Computed values

We ran PET-OMat-S (machine-learned potential) on the (10-10) surface of IrAl6Si2 (space group P-62m) (5.8 Å film) and found that its surface energy γ is 0.81 J/m2.

We ran PBEsol on a thin film exposing the (110) face of Pd<sub>8</sub>Te (~12 Å thick, outermost Pd replaced by Cu) and found that its density of states within about 0.2 eV of the Fermi energy is 0.513 states/eV per atom.

We ran PBEsol on Pd substituting for Cu (site 2 of 5) in monoclinic Ag<sub>4</sub>Cu<sub>5</sub> (space group Cm, #8) (site fraction 1/20) and found that its substitutional energy is -0.41 eV.

When orthorhombic Ba<sub>2</sub>CuO<sub>3</sub>(100) surface (space group Immm, #71) (t<sub>film</sub> = 3.8 Å) is calculated with r²SCAN+rVV10 (remark: doubtful), the work function φ is 1.62 eV.

When orthorhombic B<sub>3</sub>Mn<sub>5</sub> (space group Fmmm, #69) is calculated with r²SCAN+rVV10, the density of states within about 0.4 eV of the Fermi energy is 0.436 states/eV per atom, the DOS spin polarization near E<sub>F</sub> is 36.34 % and the largest local spin magnetic moment μ<sub>spin</sub> is 2.268 μ_B.

When Ba2In2O5 (Ima2) is measured, the optical gap is 2.94 eV (at an unstated temperature, by diffuse reflectance spectroscopy, on a polycrystal). When Pb substituting for In in monoclinic barium indium oxide (space group C2/c, #15) (site fraction 1/8) is calculated with r²SCAN+rVV10, the computed largest E<sub>g</sub> near the Fermi energy is 0.221 eV and the computed HOMO-LUMO gap is 0.000 eV.

We ran PBEsol on As substituting for Se (site 2 of 3) in orthorhombic Cd<sub>2</sub>S<sub>3</sub>Se<sub>3</sub>Zn<sub>4</sub> (space group Pmm2, #25) (site fraction 1/6) and found that its computed largest E<sub>g</sub> near the Fermi energy is 0.764 eV and its computed HOMO-LUMO gap is 0.000 eV.

We ran AM05 on Sn substituting for In in monoclinic Al<sub>3</sub>GaIn<sub>2</sub>Sb<sub>6</sub> (space group P2, #3) (site fraction 1/4) and found that its computed HOMO-LUMO gap is 0.000 eV.

When SrMg2I6 (space group C2/m) is calculated with GLLB-SC, the computed E<sub>g</sub> is 6.01 eV.

Experimentally, bulk Ca2SnO4 (Pbam) has a band gap of 5.05 eV. We ran HSE06 on the (100) surface of Ca2SnO4 (space group Pbam) (5.7 Å film) and found that its computed smallest direct gap is 2.800 eV.

When Y substituting for Hf in scheelite hafnium germanate (site fraction 1/4) is calculated with r²SCAN+D3(BJ)-ATM (remark: doubtful: it includes the strain energy of another functional's geometry), the substitutional energy is 2.56 eV.

We ran r2SCAN on rhombohedral CoNi<sub>4</sub>Pd<sub>2</sub>(11-20) surface (space group R3m, #160) (t<sub>film</sub> = 6.4 Å) and found that its magnetization M is 0.86 μB per atom.

When the (101) surface of Zn2SiO4 (space group I-42m) (12.1 Å film) is calculated with HSE06, the average nearest-neighbor distance ⟨d<sub>NN</sub>⟩ is 1.714 Å, the slab thickness between the outermost nuclei is 10.61 Å and the min. internuclear distance is 1.600 Å.

In the lab, Cu2SiTe4Zn (I-42m) shows a band gap of 1.47 eV (tetragonal). We ran HSE06 on stannite-type Cu<sub>2</sub>SiTe<sub>4</sub>Zn and found that its computed largest E<sub>g</sub> near the Fermi energy is 1.154 eV and its computed HOMO-LUMO gap is 1.154 eV.

When InGa2Al2P3Sb2 (space group C2) is calculated with SevenNet-0+D3(BJ) (machine-learned potential), the formation energy from the elements is -0.24 eV per atom.

We ran r2SCAN on rhombohedral Co<sub>3</sub>Cu<sub>5</sub>(11-20) surface (space group R-3m, #166) (t<sub>film</sub> = 3.7 Å) and found that its surface energy γ is 2.13 J/m2.